## MgCdZn4Se6 (P3m1)
TASK results
directional harmonic mean hole mass ⟨1/mh*⟩⁻¹: 0.535 m_e

## monoclinic copper niobium oxide (CuNbO3) (C2/m, No. 12)
HSE06 results
calculated band gap: 2.2 eV
measured: band gap 1.89 eV (powder, diffuse reflectance)

## monoclinic Cu3AsS3Se (Cm, No. 8)
r2SCAN results
unit-cell parameter a: 7.571 Å
unit cell dimension b: 7.508 Å
c lattice constant: 6.506 Å
theoretical density: 4.845 g cm⁻³
mean distance to the closest neighbouring atom: 2.284 Å

## tetragonal yttrium lutetium gold oxide (YLuAu4O8) (I-4, No. 82)
SevenNet-l3i5 (machine-learned potential) results
Voigt–Reuss–Hill shear modulus: 46.91 GPa
Young's modulus E in the Hill approximation: 127.4 GPa
elastic constant C11: 218.3 GPa
elastic constant C12: 109.1 GPa
elastic constant C13: 114.4 GPa
elastic constant C33: 237.8 GPa

## triclinic C12H12Cl4N2Pt (P-1, No. 2)
rev-vdW-DF2 results
remark: doubtful
directional harmonic mean hole mass ⟨1/mh*⟩⁻¹: 3.830 m_e

## monoclinic ZrGeO4 (C2/m, No. 12)
SCAN results
effective mass of electrons: 0.57 m_e

## monoclinic Al8N2AsP3Sb2 (C2, No. 5), constrained to the Ga8N2AsP3Sb2 lattice
r2SCAN results
mean distance to the closest neighbouring atom: 2.156 Å
mean radius of the first coordination shell around the aluminum site: 1.960 Å

## Cr2S3Se (P3m1), +1% biaxial strain in the (0001) plane, other dimensions held
rev-vdW-DF2 results
remark: doubtful: the gap is so narrow that the bands may be crossed or inverted
calculated direct band gap: 0.494 eV

## tetragonal intermetallic Co2Ag2Cu (I4mm, No. 107)
HSE06 results
N(E) within ~0.2 eV of EF: 0.222 states/eV per atom
spin polarization near EF: -6.45 %
highest spin magnetic moment among all atomic sites: 2.162 μ_B

## MnGe4 (Fmmm)
PBEsol results
N(E) within ~0.4 eV of EF: 0.567 states/eV per atom
highest spin magnetic moment among all atomic sites: 0.987 μ_B

## rhombohedral lithium vanadium selenide (LiVSe2) (R3m, No. 160)
LDA results
remark: without LO-TO splitting
top zone-centre optical mode: 370 cm⁻¹

## rhombohedral calcium titanium hydride (CaTiH4) (R-3m, No. 166)
r2SCAN results
lowest Γ-point phonon frequency excluding acoustic modes (imaginary reported as negative): 172.3 cm⁻¹

## orthorhombic titanium tin nitride (Ti3SnN) (Cmcm, No. 63)
HSE06 results
mean atomic volume: 15 Å^3/atom

## tetragonal Ba2SH2 (I4/mmm, No. 139)
LDA results
directional harmonic mean hole mass ⟨1/mh*⟩⁻¹: 1.632 m_e
median optical transition energy: 5.438 eV

## tetragonal tantalum cobalt iridium silicide (Ta2CoIrSi2) (P-4m2, No. 115)
HSE06 results
calculated band gap: 1.7 eV

## monoclinic Hf2ZrSnTe6S2 (P2/m, No. 10)
r2SCAN+rVV10 results
enthalpy of formation: -1.0 eV atom⁻¹

## hexagonal V4C2SnPb (P-6m2, No. 187)
HSE06 results
Voigt–Reuss–Hill shear modulus: 72.21 GPa
Young's modulus E in the Hill approximation: 184.9 GPa
elastic constant C11: 247.3 GPa
elastic constant C12: 131.5 GPa
elastic constant C13: 66.73 GPa
elastic constant C33: 243.4 GPa

## orthorhombic yttrium scandium indium nitride (YSc2InN4) (Pmmm, No. 47)
PBEsol results
lowest Γ-point phonon frequency excluding acoustic modes (imaginary reported as negative): 105.9 cm⁻¹

## orthorhombic SrAu2GeS2Se2 (P21212, No. 18)
mBEEF results
effective mass of electrons: 0.37 m_e

## monoclinic MnS6F2 (C2/m, No. 12), -2.4% isotropic strain within the (010) plane
PBEsol+DMFT results
largest paramagnetic-state d-shell local moment at long times: 4.878 μ_B
largest instantaneous d-electron local moment: 4.891 μ_B

## tetragonal potassium rubidium lithium telluride (KRb3Li4Te4) (I4mm, No. 107), -1% isotropic strain within the (001) plane
WC results
effective mass of electrons: 0.23 m_e

## NaBaHgSb (F-43m)
LDA results
enthalpy of formation: -0.7 eV atom⁻¹

## orthorhombic Cu2HgSnS2Se2 (Ama2, No. 40)
PET-OMat-S (machine-learned potential) results
bulk elastic modulus: 55 GPa

## HgCrF6 (R-3)
PBEsol results
enthalpy of formation: -2.0 eV atom⁻¹

## rhombohedral magnesium iridium fluoride (MgIrF6) (R-3, No. 148)
PBEsol results
enthalpy of formation: -2.2 eV atom⁻¹

## tetragonal intermetallic NbAg3Zn2 (P4/mmm, No. 123)
PET-OMat-S (machine-learned potential) results
mean atomic volume: 17 Å^3/atom

## cubic strontium tin sulfide (Sr3SnS) (Pm-3m, No. 221)
HSE12s results
mean atomic volume: 36 Å^3/atom

## cubic zirconium ruthenium iron silicide (ZrRuFeSi) (F-43m, No. 216)
WC results
remark: doubtful: it includes the strain energy of another functional's geometry
enthalpy of formation: -0.6 eV atom⁻¹

## monoclinic HfZrW2C2N2 (C2/m, No. 12)
PBEsol results
enthalpy of formation: -0.6 eV atom⁻¹

## FeCo2Pb (Fm-3m)
HISS results
net spin moment: 1.7 μB per atom

## tetragonal mercury fluoride (HgF) (I4/mmm, No. 139), at p = 0.5 GPa
r2SCAN+D3(BJ) results
remark: doubtful: two programs disagree under rev-vdW-DF2
calculated band gap: 1.4 eV

## rhombohedral silver copper fluoride (Ag3CuF8) (R-3m, No. 166)
PET-MAD-S 1.6 (machine-learned potential) results
Voigt–Reuss–Hill shear modulus: 29.60 GPa
Young's modulus E in the Hill approximation: 80.74 GPa
elastic constant C11: 126.4 GPa
elastic constant C12: 78.59 GPa
elastic constant C13: 70.71 GPa
elastic constant C33: 215.8 GPa